Compound; Symmetry; Case; experiment; Functional; Remark; Result
KNa2Au3P2; R-3m, #166; neutral sodium vacancy, 32-atom cell; -; HSE06; -; "computed largest Eg near the Fermi energy 0.845 eV; computed highest occupied to lowest unoccupied eigenvalue gap 0.000 eV"
KNa2YCl6; R3, #146; oxygen-on-chlorine substitution (site 1 of 2), 1 in 18; -; RS-DDH; -; "computed largest Eg near the Fermi energy 5.703 eV; computed highest occupied to lowest unoccupied eigenvalue gap 5.703 eV; total spin magnetic moment of the cell 1 μB; maximum local spin moment 0.892 μB"
Sn2GeS2Se4; -; sheet; -; HSE06; -; "computed largest Eg near the Fermi energy 1.244 eV; computed highest occupied to lowest unoccupied eigenvalue gap 1.244 eV"
WMoSe4; P-6m2, #187; neutral molybdenum self-interstitial, 24-atom cell; Mo0.5W0.5Se2 (monolayer, P63/mmc): optical gap = 1.65 eV (monolayer, 12 K, photoluminescence); HSE06; doubtful; "computed largest Eg near the Fermi energy 0.225 eV; total spin magnetic moment of the cell 0.500 μB; maximum local spin moment 0.516 μB"
AuGaS2; R-3m, #166; nitrogen-on-sulfur substitution, 1 in 14; -; PBEsol; -; "computed largest Eg near the Fermi energy 0.549 eV; computed highest occupied to lowest unoccupied eigenvalue gap 0.000 eV"
FrLiMgTe2; I-4m2, #119; rubidium-on-francium substitution, 1 in 5; -; HISS; -; "computed largest Eg near the Fermi energy 3.465 eV; computed highest occupied to lowest unoccupied eigenvalue gap 3.465 eV"
Mo3S3SeTe2; Cm; neutral Te-on-S antisite (site 2 of 2), 36-atom cell; -; GW (G0W0 from r²SCAN); -; "computed largest Eg near the Fermi energy 0.962 eV; computed highest occupied to lowest unoccupied eigenvalue gap 0.962 eV"
Co3O4; Fd-3m, #227; neutral lithium interstitial defect, 28-atom cell; -; HSE06; -; "computed largest Eg near the Fermi energy 0.823 eV; computed highest occupied to lowest unoccupied eigenvalue gap 0.823 eV; total spin magnetic moment of the cell 1 μB; maximum local spin moment 2.514 μB"
Cu2CdSiS4; I-42m, #121; bismuth-on-cadmium substitution, 1 in 5; undoped Cu2CdSiS4 (wurtz-stannite, Pmn21): band gap = 2.45 eV (300 K, indirect); DD-r²SCANH; -; "computed largest Eg near the Fermi energy 1.583 eV; computed highest occupied to lowest unoccupied eigenvalue gap 1.583 eV; total spin magnetic moment of the cell 1 μB; maximum local spin moment 0.330 μB"
ZnWO4; P2/c, #13; gallium-on-tungsten substitution, 1 in 4; -; HSE06; -; "computed largest Eg near the Fermi energy 1.760 eV; computed highest occupied to lowest unoccupied eigenvalue gap 0.371 eV; total spin magnetic moment of the cell 3 μB; maximum local spin moment 0.755 μB"
RbNaZnS2; C2/c, #15; neutral rubidium vacancy, 30-atom cell; -; r2SCAN; doubtful: the moment doesn't fit the electron count, so bands are partly filled on this k-mesh; "computed largest Eg near the Fermi energy 2.967 eV; computed highest occupied to lowest unoccupied eigenvalue gap 0.000 eV"
Cu2ZnSiS4; Pmn21; B substituting for Zn, 1 in 4; undoped Cu2ZnSiS4 (wurtz-stannite, Pmn21): band gap = 2.99 eV (indirect, E perpendicular to c, extrapolated to 0 K); LDA; -; "computed largest Eg near the Fermi energy 1.039 eV; computed highest occupied to lowest unoccupied eigenvalue gap 0.000 eV"
La2CN3Cl; Cmmm, #65; -; -; r²SCAN+rVV10; -; "computed largest Eg near the Fermi energy 2.065 eV; computed highest occupied to lowest unoccupied eigenvalue gap 2.065 eV"
GaAl2P2Sb; Cm, #8; neutral gallium self-interstitial, 54-atom cell; -; HSE06; -; "computed largest Eg near the Fermi energy 1.379 eV; computed highest occupied to lowest unoccupied eigenvalue gap 0.000 eV"
Ba3NiN2O; P4/mmm, #123; neutral barium self-interstitial, 28-atom cell; -; HSE06; -; "computed largest Eg near the Fermi energy 0.961 eV; computed highest occupied to lowest unoccupied eigenvalue gap 0.961 eV; total spin magnetic moment of the cell 6 μB; maximum local spin moment 1.240 μB"
SnZrGe2O7; C2, #5; neutral tin self-interstitial, 33-atom cell; -; DD-r²SCANH+SOC; -; "computed largest Eg near the Fermi energy 3.143 eV; computed highest occupied to lowest unoccupied eigenvalue gap 3.143 eV"
scheelite-type LaAsO4; -; -; -; HSE06; -; "computed largest Eg near the Fermi energy 6.353 eV; computed highest occupied to lowest unoccupied eigenvalue gap 6.353 eV"
Rb2CaMgBi2; P-4m2, #115; neutral rubidium on the calcium site, 24-atom cell; -; HSE06; -; "computed largest Eg near the Fermi energy 0.460 eV; computed highest occupied to lowest unoccupied eigenvalue gap 0.000 eV; total spin magnetic moment of the cell 1 μB; maximum local spin moment 0.147 μB"
Cd3Zn5Se4Te4; Cm, #8; -; -; HSE12; -; "computed largest Eg near the Fermi energy 1.204 eV; computed highest occupied to lowest unoccupied eigenvalue gap 1.204 eV"
SrTl2SnCl6; R3, #146; -; -; M08-HX; -; "computed largest Eg near the Fermi energy 5.852 eV; computed highest occupied to lowest unoccupied eigenvalue gap 5.852 eV"
HgZnS2; Pna21, #33; arsenic-on-sulfur substitution (site 1 of 2), 1 in 16; -; r2SCAN; -; "computed largest Eg near the Fermi energy 0.894 eV; computed highest occupied to lowest unoccupied eigenvalue gap 0.000 eV"
EuBrI; Pnma, #62; chlorine-on-bromine substitution, 1 in 8; -; DD-RSH-CAM; -; "computed largest Eg near the Fermi energy 4.375 eV; computed highest occupied to lowest unoccupied eigenvalue gap 4.375 eV; total spin magnetic moment of the cell 56 μB; maximum local spin moment 7.001 μB"
Ta2O5; Pmmn, #59; aluminum-on-tantalum substitution, 12.5% Al; undoped Ta2O5 (Amm2): band gap = 4.0 eV (powder, diffuse reflectance); HSE06; doubtful: the moment doesn't fit the electron count, so bands are partly filled on this k-mesh; "computed largest Eg near the Fermi energy 2.059 eV; computed highest occupied to lowest unoccupied eigenvalue gap 0.000 eV; total spin magnetic moment of the cell 1.499 μB; maximum local spin moment 1.047 μB"
Cs3As2Cl9; P-3m1, #164; potassium-on-cesium substitution (site 2 of 2), 16.7% K; -; HSE06; -; "computed largest Eg near the Fermi energy 3.434 eV; computed highest occupied to lowest unoccupied eigenvalue gap 3.434 eV"